Calculated properties

Zn3Cs2N2O (P6/mmm) / SevenNet-l3i5 (machine-learned potential) / elastic stiffness constant C11 50.91 GPa / elastic stiffness constant C12 82.81 GPa / elastic stiffness constant C13 -1.63 GPa / elastic stiffness constant C33 21.67 GPa / elastic stiffness constant C44 1.93 GPa
rock-salt lead monosulfide, ε_[110] = +4.5%, uniaxial / DFT (PBE) / atomic volume 27.6 Å³ per atom [experiment: unstrained PbS (Fm-3m): volume 26.15 Å³/atom (diffraction)]
NbIr3 intermetallic (Pm-3m) / PET-OMat-S (machine-learned potential) / G_VRH 191.0 GPa / aggregate Young's modulus Y (VRH) 469.9 GPa / elastic stiffness constant C11 475.1 GPa / elastic stiffness constant C12 197.9 GPa / elastic stiffness constant C44 236.7 GPa
Mo2SSe3, two-dimensional structure, -1.5% uniaxial strain along the shortest lattice vector / DFT (PBEsol) / in-plane strain perpendicular to the loading direction 0.317 %